DFT results

As measured, PbO2 (Pbcn) has a = 4.948, b = 5.951, c = 5.497 Å (diffraction, on the paper's own axes) and a density of 9530 kg/m³, or 9.53 g/cm³ (α). When α-PbO2 is calculated with r2SCAN, the lattice constant a is 5.045 Å, the lattice constant b is 5.949 Å, the lattice constant c is 5.479 Å, the density is 9.661 g/cm³, the mean distance to the nearest neighbour is 2.137 Å and the shortest distance from O to its first shell of neighbours is 2.137 Å. When In2Si2O7 (C2/m) is measured, a = 6.626, b = 8.604, c = 4.707 Å (single crystal, 300 K, single-crystal X-ray diffraction, on the paper's own axes). When unstrained In2Si2O7 (C2/m) is measured, the density is 5112 kg/m³. When thortveitite-type In2Si2O7 (-1% strain applied along the [001] axis) is calculated with HSE06, the lattice constant a is 6.651 Å, the lattice constant b is 8.678 Å, the lattice constant c is 4.668 Å, the density is 5.030 g/cm³, the mean distance to the nearest neighbour is 1.713 Å and the shortest distance from O to its first shell of neighbours is 1.609 Å.